Q: What does PET-OMat-S (machine-learned potential) give for LiMgNiY2 (space group Cmmm, No. 65) (remark: without LO-TO splitting)?
A: The highest-frequency Γ mode without LO–TO splitting is 377 cm-1.

Task: estimate the PET-OMat-S (machine-learned potential) result for Ba2ClP (space group R-3m, No. 166) (+4.5% uniaxial strain along [1-100]) (remark: without LO-TO splitting).
Answer: highest-frequency Γ mode without LO–TO splitting 211 cm-1

Task: estimate the PBE+D3(BJ) result for GaIn3SSe3 (space group P3m1, No. 156) (remark: without LO-TO splitting).
Answer: highest-frequency Γ mode without LO–TO splitting 272 cm-1

Task: estimate the GFN1-xTB (tight binding) result for InGaAlAs3 (space group P3m1) (remark: without LO-TO splitting).
Answer: highest-frequency Γ mode without LO–TO splitting 326 cm-1

Task: estimate the rev-vdW-DF2 result for AsIPbSr (space group Pmm2, No. 25) (remark: without LO-TO splitting).
Answer: highest-frequency Γ mode without LO–TO splitting 175 cm-1

Experimentally, unstrained HfSiO4 (I41/amd) has a highest zone-centre phonon of 1018 cm⁻¹ (Raman spectroscopy).
Q: What does PET-MAD-S 1.6 (machine-learned potential) give for hafnium silicate (space group I4_1/amd, No. 141) (+3.6% uniaxial strain along [100], other dimensions held) (remark: without LO-TO splitting)?
A: The highest-frequency Γ mode without LO–TO splitting is 968 cm-1.

Task: estimate the SevenNet-l3i5 (machine-learned potential) result for HfNiO3 (space group R-3, No. 148) (remark: without LO-TO splitting).
Answer: highest-frequency Γ mode without LO–TO splitting 624 cm-1

Q: What does PBE give for half-Heusler GePtTi (space group F-43m, No. 216) (-0.5% biaxial strain in the (111) plane) (remark: without LO-TO splitting)?
A: The highest-frequency Γ mode without LO–TO splitting is 241 cm-1.

Q: What does LAK give for Al2PSb (space group R3m, No. 160) (remark: without LO-TO splitting)?
A: The highest-frequency Γ mode without LO–TO splitting is 423 cm-1.

Task: estimate the PET-OMat-S (machine-learned potential) result for BInN4Sc2 (space group P2/m, No. 10) (remark: without LO-TO splitting).
Answer: highest-frequency Γ mode without LO–TO splitting 1536 cm-1

Q: What does MACE-MPA-0 (machine-learned potential) give for Ba2Cu3O7Sc (space group Pmmm, No. 47) (remark: without LO-TO splitting)?
A: The highest-frequency Γ mode without LO–TO splitting is 617 cm-1.

As measured, unstrained TiO2 (rutile, P42/mnm) has a highest zone-centre phonon of 826 cm⁻¹ (Raman-active B2g mode).
Task: estimate the PW91 result for titanium dioxide (space group P3_221, No. 154) (-0.8% biaxial strain in the (0001) plane) (remark: without LO-TO splitting).
Answer: highest-frequency Γ mode without LO–TO splitting 970 cm-1